Relaxed structures from a DFT study of Pd on Ga's site in GaP (F-43m)

They can include metastable forms and reference structures, such as a clean host or a free molecule. Learned potentials proposed many of the starting structures, and made any amorphous part.

A periodic cell (Ga63P64Pd, atomic moments summing to 0.7 μB), relaxed in r2SCAN:
128
Lattice="-10.904 0 10.904 0 10.904 10.904 -10.904 10.904 0" pbc="T T T"
Ga -8.201 8.202 0.018
Ga -2.675 0.027 2.68
Ga -5.445 2.725 2.722
Ga -8.172 5.444 2.731
Ga -10.885 8.192 2.722
P -4.085 4.086 4.086
P -6.813 6.812 4.091
P -9.526 9.541 4.102
P -12.252 12.271 4.092
Ga -10.905 5.458 5.45
Ga -13.627 8.183 5.45
Ga -5.452 0.017 5.452
Ga -8.178 2.726 5.454
Ga -2.726 2.727 5.45
Ga -5.452 5.451 5.452
Ga -8.175 8.175 5.461
Ga -10.897 10.901 5.455
P -6.817 4.086 6.818
P -9.541 6.809 6.82
P -4.09 6.812 6.813
P -12.266 9.54 6.816
P -6.811 9.542 6.815
P -14.991 12.265 6.82
P -9.538 12.272 6.817
P -12.265 14.991 6.812
Ga -8.23 0.026 8.223
Ga -5.458 2.725 8.181
Ga -8.187 5.44 8.188
Ga -2.731 5.445 8.173
Ga -13.631 5.458 8.177
Ga -16.361 8.184 8.183
Ga -10.903 8.178 8.178
Ga -5.453 8.178 8.179
Ga -0.018 8.197 8.187
Ga -13.628 10.901 8.181
Ga -8.177 10.905 8.177
Ga -10.901 13.635 8.18
P -9.554 4.066 9.547
P -12.265 6.817 9.543
P -6.818 6.811 9.542
P -14.994 9.541 9.542
P -9.541 9.542 9.542
P -4.088 9.548 9.527
P -12.267 12.27 9.54
P -6.816 12.271 9.54
P -14.997 14.99 9.543
P -9.537 15.002 9.538
P -12.271 17.708 9.531
P -17.725 12.268 9.557
Pd -10.908 0.102 10.9
Ga -10.904 5.447 10.903
Ga -16.358 5.457 10.902
Ga -5.451 5.457 10.904
Ga -13.63 8.178 10.905
Ga -8.178 8.179 10.904
Ga -2.695 8.21 10.884
Ga -16.356 10.901 10.911
Ga -10.904 10.907 10.904
Ga -5.451 10.902 10.897
Ga -19.108 13.606 10.932
Ga -13.629 13.634 10.906
Ga -8.179 13.634 10.902
Ga -10.903 16.361 10.905
P -4.081 12.27 12.249
P -12.175 20.456 12.211
P -12.258 4.066 12.256
P -14.99 6.81 12.266
P -9.542 6.816 12.265
P -17.717 9.545 12.28
P -12.266 9.542 12.266
P -6.814 9.542 12.264
P -20.404 12.205 12.334
P -14.993 12.271 12.268
P -9.54 12.27 12.267
P -17.721 14.993 12.272
P -12.27 15.002 12.27
P -6.809 14.99 12.265
P -14.98 17.739 12.259
P -9.534 17.707 12.278
Ga -13.621 5.441 13.619
Ga -8.178 5.457 13.63
Ga -16.353 8.178 13.629
Ga -10.904 8.178 13.628
Ga -5.448 8.185 13.623
Ga -13.631 10.905 13.63
Ga -8.18 10.902 13.626
Ga -21.783 13.619 13.623
Ga -16.355 13.634 13.636
Ga -10.906 13.635 13.628
Ga -13.63 16.371 13.629
Ga -19.042 10.919 13.678
P -12.266 6.809 14.988
P -14.995 9.542 14.994
P -9.541 9.541 14.991
P -17.692 12.277 15.021
P -12.268 12.271 14.99
P -6.817 12.265 14.987
P -20.438 14.999 14.999
P -14.992 15.007 14.989
P -9.543 14.991 14.997
P -17.717 17.73 14.992
P -12.264 17.731 14.989
P -14.97 20.454 14.971
Ga -13.631 8.176 16.349
Ga -10.904 5.457 16.357
Ga -8.182 8.184 16.357
Ga -16.356 10.911 16.355
Ga -10.91 10.902 16.352
Ga -19.075 13.635 16.359
Ga -13.636 13.635 16.352
Ga -16.356 16.367 16.355
P -12.28 9.543 17.709
P -15.022 12.277 17.689
P -9.557 12.272 17.718
P -17.72 15.007 17.722
P -12.277 15.005 17.707
P -20.448 17.732 17.724
P -14.996 17.73 17.719
P -17.742 20.454 17.741
Ga -13.669 10.927 19.033
Ga -16.357 13.634 19.076
Ga -10.939 13.624 19.08
Ga -19.082 16.371 19.082
P -12.313 12.223 20.373
P -14.996 14.998 20.438
P -17.729 17.736 20.451
P -20.525 20.453 20.513
Ga -13.61 13.611 21.77

A periodic cell (Ga26P27Pd, charge +1), relaxed in HSE06 with forces of up to 0.11 eV/Å left:
54
Lattice="-8.178 0 8.178 0 8.178 8.178 -8.178 8.178 0" pbc="T T T"
Ga -2.722 0.08 2.72
Ga -2.706 5.395 2.709
Ga -8.163 5.503 2.718
Ga -8.159 10.862 2.73
Ga -5.354 8.114 2.827
P -4.086 4.066 4.087
P -6.803 6.794 4.131
P -9.526 9.54 4.119
Ga -2.814 8.124 5.364
Ga -5.458 0.079 5.454
Ga -5.467 5.391 5.47
Ga -10.903 5.462 5.456
Ga -8.169 8.168 5.477
Ga -10.891 10.924 5.466
Ga -5.46 10.918 5.464
P -6.834 4.022 6.83
P -9.528 6.792 6.826
P -4.128 6.797 6.804
P -12.238 9.536 6.832
P -6.82 9.556 6.822
P -9.532 12.296 6.821
Pd -8.172 0.227 8.184
Ga -8.179 5.414 8.181
Ga -13.644 5.508 8.195
Ga -2.71 5.511 8.155
Ga -10.878 8.165 8.187
Ga -5.474 8.17 8.17
Ga -13.632 10.859 8.193
Ga -8.177 10.926 8.18
Ga -2.726 10.859 8.151
P -9.526 4.018 9.525
P -6.823 6.795 9.529
P -4.116 9.544 9.525
P -9.535 9.554 9.535
P -12.261 12.28 9.539
P -6.821 12.298 9.535
P -9.472 15.094 9.485
P -12.228 6.795 9.553
P -14.884 9.379 9.659
Ga -5.455 5.463 10.9
Ga -8.185 8.167 10.878
Ga -10.893 10.92 10.893
Ga -5.468 10.925 10.891
P -9.551 6.8 12.229
P -6.834 9.541 12.24
P -12.263 9.585 12.269
P -14.992 12.28 12.276
P -9.544 12.286 12.258
P -12.266 15.007 12.266
Ga -8.197 5.509 13.64
Ga -8.207 10.866 13.622
P -9.64 9.397 14.88
P -12.275 12.282 14.995
P -15.055 15.097 15.055

A periodic cell (Ga26P27Pd, net moment 1 μB), relaxed in HSE06:
54
Lattice="-8.178 0 8.178 0 8.178 8.178 -8.178 8.178 0" pbc="T T T"
Ga -5.465 5.474 0.017
Ga -2.68 0.038 2.684
Ga -2.715 5.423 2.713
Ga -8.159 5.468 2.727
Ga -5.415 8.178 2.769
P -4.089 4.075 4.09
P -6.797 6.805 4.106
P -9.525 9.54 4.096
Ga -5.5 0.038 5.492
Ga -5.459 5.425 5.469
Ga -10.908 5.466 5.451
Ga -0.018 5.474 5.457
Ga -8.169 8.168 5.458
Ga -10.905 10.902 5.454
P -6.826 4.051 6.823
P -9.536 6.81 6.822
P -4.093 6.811 6.801
P -12.265 9.538 6.83
P -6.812 9.542 6.816
P -9.54 12.264 6.814
Pd -8.18 0.12 8.179
Ga -8.177 5.433 8.177
Ga -2.708 5.48 8.162
Ga -10.903 8.168 8.187
Ga -5.452 8.168 8.171
Ga -13.643 10.884 8.207
Ga -8.176 10.906 8.18
P -9.531 4.052 9.53
P -6.821 6.81 9.535
P -9.542 9.542 9.541
P -4.086 9.54 9.522
P -12.262 12.282 9.543
P -6.811 12.264 9.546
P -9.444 15.004 9.475
P -12.258 6.806 9.557
P -14.941 9.47 9.611
Ga -5.448 5.469 10.905
Ga -8.185 8.17 10.9
Ga -16.327 10.893 10.902
Ga -10.904 10.913 10.904
Ga -5.449 10.897 10.902
P -9.557 6.808 12.253
P -6.832 9.544 12.263
P -12.267 9.56 12.267
P -14.985 12.285 12.273
P -9.548 12.288 12.258
P -12.266 15.027 12.268
Ga -10.934 8.188 13.593
Ga -13.628 10.913 13.631
Ga -8.219 10.896 13.629
P -9.595 9.491 14.922
P -12.275 12.287 14.991
P -15.076 15.004 15.073
Ga -10.895 10.889 16.314

A periodic cell (Ga26P27Pd, charge -1, net moment 2 μB), relaxed in HSE06:
54
Lattice="-8.178 0 8.178 0 8.178 8.178 -8.178 8.178 0" pbc="T T T"
Ga -2.704 0.003 2.704
Ga -5.418 8.174 2.761
P -4.089 4.079 4.089
P -6.808 6.801 4.099
P -9.534 9.541 4.091
Ga -5.474 0.003 5.474
Ga -5.467 5.426 5.47
Ga -8.174 8.172 5.453
Ga -10.895 10.908 5.46
P -6.823 4.04 6.822
P -9.537 6.8 6.819
P -4.096 6.804 6.81
P -12.264 9.542 6.822
P -6.813 9.548 6.816
P -9.539 12.288 6.817
Pd -8.179 0.153 8.178
Ga -8.178 5.419 8.178
Ga -10.903 8.171 8.182
Ga -5.452 8.173 8.176
Ga -13.644 10.865 8.222
Ga -8.177 10.923 8.179
Ga -10.875 13.675 8.198
P -9.533 4.04 9.533
P -12.257 6.801 9.549
P -6.818 6.8 9.538
P -9.541 9.548 9.542
P -4.087 9.544 9.533
P -12.259 12.277 9.529
P -6.813 12.289 9.542
P -9.489 15.051 9.503
P -14.932 9.472 9.608
Ga -10.886 5.426 10.889
Ga -8.18 8.174 10.903
Ga -16.311 10.868 10.894
Ga -10.908 10.919 10.91
Ga -5.461 10.905 10.895
Ga -13.623 13.624 10.909
Ga -8.198 13.669 10.882
P -9.545 6.804 12.259
P -12.267 9.55 12.267
P -6.822 9.543 12.268
P -15.002 12.279 12.274
P -9.531 12.281 12.259
P -12.266 15.008 12.268
Ga -10.933 8.18 13.599
Ga -13.624 10.92 13.626
Ga -8.23 10.871 13.637
Ga -10.911 13.622 13.625
Ga -16.335 13.673 13.656
P -9.604 9.488 14.923
P -12.276 12.279 15.006
P -15.036 15.052 15.041
Ga -10.892 10.869 16.304
Ga -13.655 13.672 16.336

A periodic cell (Ga26P27Pd, charge -2, net moment 1 μB), relaxed in HSE06:
54
Lattice="-8.178 0 8.178 0 8.178 8.178 -8.178 8.178 0" pbc="T T T"
P -4.082 4.087 4.083
P -6.808 6.809 4.068
P -9.531 9.541 4.062
Ga -8.172 8.175 5.429
Ga -10.907 10.88 5.448
Ga -5.454 5.46 5.456
P -6.809 4.074 6.812
P -9.537 6.812 6.81
P -4.062 6.809 6.81
P -12.292 9.536 6.822
P -6.802 9.536 6.807
P -9.546 12.256 6.802
Pd -8.171 0.047 8.175
Ga -8.175 5.436 8.178
Ga -10.919 8.173 8.177
Ga -5.424 8.175 8.174
Ga -13.653 10.892 8.237
Ga -8.173 10.907 8.173
Ga -10.868 13.643 8.207
P -9.54 4.069 9.541
P -12.289 6.813 9.539
P -6.806 6.813 9.539
P -14.991 9.536 9.546
P -9.543 9.539 9.544
P -4.055 9.541 9.534
P -12.258 12.276 9.534
P -6.802 12.258 9.546
P -9.461 14.979 9.472
Ga -10.837 16.313 10.841
Ga -10.894 5.464 10.889
Ga -13.655 8.235 10.878
Ga -8.177 8.172 10.918
Ga -16.293 10.894 10.88
Ga -10.917 10.911 10.921
Ga -5.446 10.881 10.903
Ga -13.612 13.627 10.914
Ga -8.205 13.639 10.875
P -9.541 6.81 12.285
P -12.261 9.519 12.266
P -6.818 9.536 12.288
P -14.99 12.275 12.267
P -9.531 12.274 12.264
P -12.26 15.023 12.265
Ga -13.605 10.911 13.611
Ga -10.913 13.623 13.616
Ga -10.871 8.235 13.654
Ga -8.231 10.892 13.651
Ga -16.323 13.638 13.651
Ga -13.687 16.311 13.685
P -9.528 9.532 14.986
P -12.263 12.273 14.998
P -15.064 14.977 15.054
Ga -10.87 10.886 16.289
Ga -13.658 13.643 16.318

A periodic cell (Ga26P27Pd, charge -3), relaxed in HSE06:
54
Lattice="-8.178 0 8.178 0 8.178 8.178 -8.178 8.178 0" pbc="T T T"
P -4.086 4.093 4.086
P -6.82 6.815 4.066
P -9.546 9.548 4.067
Ga -8.18 8.182 5.429
Ga -5.461 5.471 5.458
Ga -10.894 10.905 5.464
P -6.808 4.068 6.81
P -9.539 6.808 6.814
P -4.065 6.813 6.82
P -12.288 9.545 6.813
P -6.811 9.544 6.813
P -9.54 12.297 6.817
Pd -8.18 0.025 8.176
Ga -8.18 5.42 8.18
Ga -10.924 8.179 8.176
Ga -5.428 8.182 8.18
Ga -13.668 10.868 8.25
Ga -8.178 10.929 8.178
Ga -10.863 13.673 8.252
P -12.292 6.817 9.535
P -6.813 6.809 9.54
P -15.028 9.503 9.506
P -9.544 9.545 9.546
P -4.066 9.548 9.548
P -12.267 12.263 9.526
P -6.816 12.298 9.538
P -9.51 15.037 9.514
P -9.549 4.063 9.551
Ga -10.895 5.475 10.893
Ga -13.674 8.249 10.862
Ga -8.177 8.179 10.925
Ga -16.283 10.866 10.867
Ga -10.924 10.915 10.931
Ga -5.465 10.906 10.892
Ga -13.622 13.604 10.912
Ga -8.25 13.674 10.862
Ga -10.877 16.291 10.878
P -9.536 6.816 12.293
P -12.265 9.51 12.268
P -6.811 9.544 12.288
P -15.008 12.264 12.267
P -9.519 12.263 12.271
P -12.266 14.984 12.268
Ga -13.605 10.914 13.608
Ga -10.911 13.6 13.623
Ga -10.861 8.25 13.675
Ga -8.248 10.864 13.67
Ga -16.284 13.673 13.671
Ga -13.656 16.292 13.656
P -9.501 9.5 15.03
P -12.265 12.261 15.013
P -15.022 15.038 15.021
Ga -10.864 10.864 16.282
Ga -13.672 13.675 16.282

A periodic cell (Ga26P27Pd, charge -1), relaxed in HSE06:
54
Lattice="-8.178 0 8.178 0 8.178 8.178 -8.178 8.178 0" pbc="T T T"
Ga -10.812 8.175 2.647
P -4.09 4.084 4.089
P -6.801 6.814 4.078
P -9.52 9.544 4.07
Ga -10.915 5.471 5.447
Ga -8.17 8.173 5.439
Ga -10.927 10.865 5.441
Ga -0.021 5.431 5.45
Ga -5.449 5.461 5.461
P -6.814 4.088 6.816
P -9.542 6.825 6.819
P -4.058 6.818 6.806
P -12.305 9.538 6.839
P -6.801 9.537 6.806
P -9.556 12.22 6.799
Pd -8.171 0.02 8.183
Ga -8.177 5.452 8.179
Ga -10.926 8.173 8.187
Ga -5.429 8.173 8.168
Ga -13.661 10.914 8.234
Ga -8.178 10.887 8.178
Ga -10.871 13.627 8.168
Ga -5.484 13.627 8.183
P -9.542 4.087 9.541
P -12.299 6.819 9.549
P -6.811 6.826 9.539
P -4.051 9.538 9.518
P -12.258 12.293 9.542
P -9.41 14.931 9.454
P -15.002 9.549 9.571
P -9.554 9.537 9.551
P -6.8 12.223 9.555
Ga -10.91 5.462 10.892
Ga -5.439 5.474 10.911
Ga -13.653 8.239 10.894
Ga -8.187 8.173 10.917
Ga -16.309 10.93 10.897
Ga -10.918 10.915 10.917
Ga -5.431 10.866 10.913
Ga -8.159 13.609 10.903
P -9.557 6.814 12.277
P -12.264 9.537 12.269
P -6.834 9.542 12.286
P -14.978 12.291 12.273
P -9.55 12.29 12.265
P -12.265 15.045 12.268
Ga -10.878 8.241 13.643
Ga -13.61 10.915 13.62
Ga -8.225 10.922 13.641
Ga -5.544 8.173 13.709
P -9.526 9.543 14.973
P -12.271 12.292 14.996
P -15.125 14.928 15.078
Ga -10.87 10.91 16.298

A periodic cell (Ga26P27Pd, net moment 1 μB), relaxed in HSE06:
54
Lattice="-8.178 0 8.178 0 8.178 8.178 -8.178 8.178 0" pbc="T T T"
Ga -2.719 2.724 0.01
Ga -2.729 0.012 2.729
Ga -5.452 2.737 2.727
Ga -0.008 2.727 2.72
Ga -8.177 5.453 2.732
P -4.089 4.097 4.089
P -6.816 6.82 4.087
P -9.543 9.543 4.093
Ga -5.449 0.013 5.449
Ga -2.727 2.737 5.45
Ga -5.451 5.463 5.449
Ga -8.171 2.724 5.46
Ga -10.9 5.45 5.455
Ga -8.178 8.181 5.452
P -6.814 4.096 6.814
P -9.54 6.816 6.815
P -4.088 6.82 6.816
P -12.262 9.543 6.813
P -6.816 9.543 6.817
P -9.54 12.27 6.815
Ga -5.457 2.727 8.167
Ga -13.624 5.452 8.181
Ga -8.178 5.457 8.178
Ga -2.732 5.453 8.173
Ga -10.903 8.181 8.178
Ga -5.453 8.181 8.178
Ga -8.178 10.91 8.178
Pd -8.174 16.322 8.181
P -9.541 4.096 9.543
P -12.268 6.82 9.54
P -6.814 6.816 9.542
P -15.003 9.539 9.53
P -9.539 9.543 9.54
P -4.093 9.542 9.545
P -12.273 12.259 9.548
P -6.815 12.27 9.541
P -9.558 14.977 9.558
Ga -10.906 5.463 10.905
Ga -5.455 5.452 10.901
Ga -13.636 8.193 10.898
Ga -8.178 8.181 10.904
Ga -10.905 10.902 10.907
P -9.54 6.82 12.269
P -12.265 9.544 12.269
P -6.812 9.542 12.264
P -14.986 12.259 12.262
P -9.545 12.257 12.275
P -12.266 14.983 12.268
Ga -8.181 5.453 13.624
Ga -10.895 8.194 13.639
Ga -13.627 10.902 13.629
P -9.524 9.534 15.011
P -12.258 12.257 14.989
P -14.974 14.977 14.976

A periodic cell (Ga26P27Pd, charge +1), relaxed in DD-RSH-CAM:
54
Lattice="-8.178 0 8.178 0 8.178 8.178 -8.178 8.178 0" pbc="T T T"
Ga -2.726 0.083 2.725
Ga -2.698 5.374 2.7
Ga -8.158 5.513 2.714
Ga -8.149 10.86 2.739
Ga -5.35 8.11 2.829
P -4.089 4.069 4.09
P -6.794 6.791 4.136
P -9.524 9.539 4.122
Ga -5.455 0.084 5.45
Ga -2.814 8.122 5.362
Ga -5.477 5.375 5.482
Ga -10.899 5.465 5.457
Ga -8.166 8.165 5.476
Ga -10.893 10.924 5.464
Ga -5.463 10.918 5.466
P -6.844 4 6.838
P -9.527 6.798 6.829
P -4.132 6.796 6.795
P -12.236 9.539 6.831
P -6.821 9.553 6.822
P -9.534 12.294 6.82
Ga -2.707 5.517 8.148
Ga -2.734 10.858 8.142
Pd -8.17 0.233 8.186
Ga -8.177 5.413 8.178
Ga -13.648 5.514 8.202
Ga -10.881 8.165 8.19
Ga -5.474 8.166 8.168
Ga -13.624 10.855 8.203
Ga -8.176 10.925 8.179
P -9.514 4.002 9.515
P -6.829 6.8 9.528
P -4.118 9.542 9.523
P -9.534 9.553 9.534
P -12.252 12.29 9.542
P -6.821 12.297 9.538
P -9.473 15.109 9.481
P -12.221 6.791 9.562
P -14.887 9.375 9.658
Ga -5.457 5.466 10.897
Ga -8.188 8.167 10.882
Ga -10.891 10.918 10.891
Ga -5.463 10.925 10.891
P -9.562 6.795 12.222
P -6.832 9.545 12.235
P -9.545 12.295 12.247
P -12.264 9.588 12.27
P -14.989 12.293 12.284
P -12.267 15.001 12.267
Ga -8.204 5.516 13.644
Ga -8.219 10.861 13.615
P -9.637 9.392 14.887
P -12.283 12.293 14.992
P -15.057 15.109 15.057

A periodic cell (Ga26P27Pd, net moment 1 μB), relaxed in DD-RSH-CAM:
54
Lattice="-8.178 0 8.178 0 8.178 8.178 -8.178 8.178 0" pbc="T T T"
Ga -5.467 5.477 0.017
Ga -2.679 0.039 2.682
Ga -2.713 5.421 2.711
Ga -8.158 5.47 2.725
Ga -5.413 8.175 2.771
P -4.089 4.077 4.09
P -6.796 6.804 4.108
P -9.523 9.542 4.096
Ga -5.501 0.039 5.494
Ga -5.461 5.422 5.471
Ga -10.908 5.467 5.451
Ga -0.019 5.476 5.459
Ga -8.169 8.168 5.457
Ga -10.906 10.901 5.453
P -6.827 4.047 6.824
P -9.536 6.81 6.822
P -4.094 6.811 6.801
P -12.266 9.539 6.832
P -6.812 9.542 6.816
P -9.541 12.263 6.814
Pd -8.179 0.118 8.18
Ga -8.178 5.432 8.177
Ga -2.706 5.482 8.161
Ga -10.903 8.168 8.187
Ga -5.452 8.168 8.171
Ga -13.646 10.881 8.211
Ga -8.176 10.906 8.18
P -9.53 4.048 9.528
P -6.821 6.811 9.535
P -9.542 9.543 9.541
P -4.085 9.542 9.521
P -12.261 12.285 9.54
P -6.811 12.263 9.546
P -9.442 15.009 9.472
P -12.256 6.806 9.557
P -14.942 9.463 9.611
Ga -5.448 5.469 10.905
Ga -8.185 8.17 10.9
Ga -16.323 10.89 10.9
Ga -10.903 10.914 10.903
Ga -5.449 10.897 10.902
P -9.557 6.807 12.251
P -6.834 9.545 12.264
P -12.267 9.563 12.267
P -14.987 12.287 12.274
P -9.547 12.291 12.257
P -12.266 15.03 12.268
Ga -10.936 8.186 13.591
Ga -13.628 10.915 13.632
Ga -8.224 10.893 13.631
P -9.593 9.483 14.924
P -12.276 12.29 14.993
P -15.079 15.01 15.076
Ga -10.892 10.886 16.31

A periodic cell (Ga26P27Pd, charge -1, net moment 2 μB), relaxed in DD-RSH-CAM:
54
Lattice="-8.178 0 8.178 0 8.178 8.178 -8.178 8.178 0" pbc="T T T"
Ga -2.702 0 2.702
Ga -5.415 8.169 2.764
P -4.089 4.081 4.089
P -6.808 6.8 4.101
P -9.535 9.542 4.091
Ga -2.759 8.176 5.417
Ga -5.476 0.001 5.476
Ga -5.468 5.423 5.471
Ga -8.174 8.172 5.453
Ga -10.895 10.908 5.46
P -6.824 4.037 6.823
P -9.537 6.8 6.819
P -4.097 6.802 6.811
P -12.265 9.543 6.821
P -6.814 9.549 6.816
P -9.539 12.289 6.817
Pd -8.179 0.163 8.178
Ga -8.178 5.418 8.178
Ga -10.904 8.171 8.181
Ga -5.451 8.173 8.177
Ga -13.644 10.863 8.224
Ga -8.177 10.924 8.179
Ga -10.873 13.677 8.199
P -9.532 4.037 9.532
P -12.255 6.799 9.548
P -6.818 6.8 9.538
P -9.541 9.549 9.541
P -4.086 9.544 9.534
P -12.259 12.278 9.527
P -6.813 12.29 9.542
P -9.484 15.056 9.498
P -14.928 9.468 9.612
Ga -10.884 5.423 10.887
Ga -8.179 8.174 10.904
Ga -16.309 10.865 10.893
Ga -10.907 10.921 10.909
Ga -5.461 10.906 10.895
Ga -13.623 13.623 10.909
Ga -8.199 13.671 10.88
P -9.544 6.802 12.258
P -6.821 9.544 12.269
P -12.267 9.553 12.267
P -15.005 12.28 12.274
P -9.529 12.282 12.259
P -12.266 15.009 12.268
Ga -13.625 10.921 13.626
Ga -8.231 10.869 13.638
Ga -10.911 13.621 13.625
Ga -16.334 13.675 13.658
P -9.608 9.485 14.919
P -12.276 12.281 15.008
P -15.041 15.057 15.046
Ga -10.892 10.867 16.302
Ga -13.657 13.674 16.335

A periodic cell (Ga26P27Pd, charge -2, net moment 1 μB), relaxed in DD-RSH-CAM:
54
Lattice="-8.178 0 8.178 0 8.178 8.178 -8.178 8.178 0" pbc="T T T"
P -4.083 4.087 4.083
P -6.808 6.809 4.067
P -9.532 9.541 4.061
Ga -8.172 8.175 5.429
Ga -10.908 10.878 5.447
Ga -5.454 5.46 5.456
P -6.808 4.074 6.812
P -9.537 6.812 6.81
P -4.061 6.809 6.81
P -12.294 9.537 6.821
P -6.802 9.536 6.807
P -9.547 12.256 6.802
Pd -8.17 0.048 8.176
Ga -8.175 5.435 8.178
Ga -10.92 8.173 8.177
Ga -5.423 8.175 8.173
Ga -13.654 10.891 8.238
Ga -8.173 10.907 8.174
Ga -10.866 13.643 8.207
P -9.541 4.069 9.541
P -12.289 6.813 9.539
P -6.806 6.814 9.539
P -14.992 9.536 9.546
P -9.543 9.539 9.544
P -4.054 9.541 9.534
P -12.258 12.277 9.532
P -6.801 12.258 9.547
P -9.458 14.981 9.47
Ga -10.835 16.31 10.84
Ga -10.895 5.464 10.889
Ga -13.655 8.233 10.878
Ga -8.177 8.172 10.919
Ga -16.292 10.894 10.88
Ga -10.917 10.911 10.922
Ga -5.445 10.88 10.903
Ga -13.611 13.628 10.914
Ga -8.205 13.64 10.874
P -9.541 6.81 12.285
P -12.261 9.517 12.266
P -6.817 9.537 12.289
P -14.991 12.276 12.267
P -9.53 12.275 12.264
P -12.26 15.027 12.265
Ga -13.605 10.911 13.611
Ga -10.913 13.624 13.616
Ga -10.871 8.234 13.654
Ga -8.232 10.891 13.651
Ga -16.323 13.638 13.652
Ga -13.689 16.308 13.687
P -9.527 9.531 14.986
P -12.264 12.274 15
P -15.066 14.979 15.056
Ga -10.869 10.886 16.288
Ga -13.66 13.643 16.318

A periodic cell (Ga26P27Pd, charge -3), relaxed in DD-RSH-CAM:
54
Lattice="-8.178 0 8.178 0 8.178 8.178 -8.178 8.178 0" pbc="T T T"
P -4.086 4.094 4.086
P -6.82 6.815 4.064
P -9.548 9.549 4.067
Ga -8.18 8.182 5.428
Ga -5.461 5.471 5.458
Ga -10.894 10.907 5.464
P -6.807 4.066 6.809
P -9.539 6.809 6.814
P -4.064 6.812 6.82
P -12.289 9.546 6.811
P -6.811 9.545 6.813
P -9.54 12.299 6.817
Pd -8.18 0.028 8.176
Ga -8.18 5.418 8.18
Ga -10.925 8.179 8.176
Ga -5.427 8.181 8.18
Ga -8.178 10.93 8.178
Ga -13.67 10.865 8.25
Ga -10.861 13.674 8.253
P -12.294 6.817 9.536
P -6.814 6.81 9.54
P -15.031 9.499 9.503
P -9.544 9.546 9.546
P -4.065 9.549 9.549
P -12.267 12.263 9.523
P -6.816 12.3 9.538
P -9.506 15.041 9.51
P -9.55 4.062 9.551
Ga -10.895 5.476 10.893
Ga -13.676 8.25 10.86
Ga -8.177 8.179 10.926
Ga -16.283 10.863 10.865
Ga -10.925 10.915 10.931
Ga -5.465 10.907 10.892
Ga -13.623 13.603 10.912
Ga -8.251 13.675 10.86
Ga -10.876 16.291 10.877
P -9.536 6.815 12.294
P -12.265 9.506 12.268
P -6.809 9.546 12.289
P -15.011 12.263 12.267
P -9.516 12.262 12.271
P -12.266 14.986 12.268
Ga -13.604 10.913 13.607
Ga -10.911 13.598 13.623
Ga -10.859 8.25 13.677
Ga -8.249 10.861 13.672
Ga -16.282 13.674 13.673
Ga -13.658 16.291 13.657
P -9.497 9.496 15.033
P -12.264 12.261 15.016
P -15.026 15.042 15.025
Ga -10.861 10.861 16.282
Ga -13.673 13.676 16.28

A periodic cell (Ga26P27Pd, charge -1), relaxed in DD-RSH-CAM:
54
Lattice="-8.178 0 8.178 0 8.178 8.178 -8.178 8.178 0" pbc="T T T"
Ga -10.809 8.174 2.644
Ga -8.156 5.431 2.725
P -4.09 4.085 4.089
P -6.8 6.816 4.078
P -9.519 9.545 4.068
Ga -0.025 5.431 5.45
Ga -10.917 5.473 5.446
Ga -8.17 8.173 5.439
Ga -10.93 10.862 5.439
Ga -5.449 5.461 5.461
P -6.814 4.087 6.815
P -9.542 6.825 6.819
P -4.058 6.82 6.804
P -12.307 9.539 6.841
P -6.801 9.538 6.806
P -9.558 12.217 6.797
Ga -8.177 5.451 8.179
Pd -16.348 8.186 8.184
Ga -10.927 8.172 8.187
Ga -5.429 8.173 8.168
Ga -13.664 10.914 8.237
Ga -8.178 10.887 8.178
Ga -10.871 13.628 8.165
Ga -5.485 13.628 8.186
P -9.543 4.087 9.541
P -6.812 6.827 9.539
P -4.049 9.539 9.516
P -12.257 12.295 9.541
P -9.407 14.93 9.452
P -12.3 6.821 9.55
P -15.009 9.546 9.566
P -9.554 9.537 9.551
P -6.798 12.22 9.557
Ga -10.91 5.462 10.892
Ga -5.437 5.476 10.912
Ga -13.656 8.241 10.892
Ga -8.186 8.173 10.917
Ga -16.306 10.93 10.896
Ga -10.919 10.915 10.918
Ga -5.429 10.863 10.915
P -9.559 6.816 12.277
P -12.264 9.535 12.269
P -6.835 9.544 12.287
P -14.977 12.294 12.275
P -9.55 12.292 12.264
P -12.265 15.053 12.269
Ga -10.874 8.243 13.646
Ga -13.61 10.915 13.62
Ga -8.228 10.922 13.643
Ga -5.548 8.173 13.712
P -9.518 9.539 14.979
P -12.272 12.294 14.997
P -15.128 14.927 15.079
Ga -10.868 10.908 16.295

A periodic cell (Ga26P27Pd, net moment 3 μB), relaxed in DD-RSH-CAM:
54
Lattice="-8.178 0 8.178 0 8.178 8.178 -8.178 8.178 0" pbc="T T T"
Ga -2.708 2.716 0.007
Ga -2.729 0.018 2.728
Ga -5.455 2.735 2.725
Ga -8.178 5.456 2.729
P -4.089 4.094 4.089
P -6.815 6.824 4.083
P -9.54 9.546 4.091
Ga -5.45 0.018 5.449
Ga -5.451 5.465 5.448
Ga -8.175 2.715 5.471
Ga -2.724 2.735 5.452
Ga -10.899 5.445 5.457
Ga -8.177 8.181 5.451
P -6.812 4.097 6.81
P -9.54 6.816 6.816
P -4.086 6.823 6.813
P -12.263 9.546 6.815
P -6.813 9.544 6.814
P -9.538 12.272 6.817
Ga -5.466 2.72 8.168
Ga -13.626 5.456 8.181
Ga -8.178 5.453 8.178
Ga -2.73 5.457 8.172
Ga -10.904 8.181 8.179
Ga -5.451 8.181 8.178
Ga -8.178 10.907 8.178
Pd -8.173 16.312 8.182
P -9.544 4.097 9.545
P -12.271 6.823 9.542
P -6.815 6.816 9.541
P -15.013 9.53 9.519
P -9.542 9.544 9.543
P -4.091 9.547 9.541
P -12.273 12.258 9.538
P -6.817 12.274 9.54
P -9.558 14.985 9.556
Ga -8.184 2.72 10.889
Ga -5.456 5.447 10.9
Ga -10.906 5.465 10.907
Ga -13.641 8.197 10.892
Ga -8.178 8.181 10.905
Ga -10.907 10.903 10.911
P -9.542 6.824 12.272
P -12.265 9.535 12.269
P -6.816 9.547 12.266
P -14.996 12.258 12.261
P -9.534 12.257 12.276
P -12.265 14.985 12.268
Ga -8.181 5.457 13.627
Ga -10.889 8.197 13.645
Ga -13.624 10.903 13.626
P -9.513 9.521 15.023
P -12.257 12.256 14.999
P -14.976 14.984 14.977
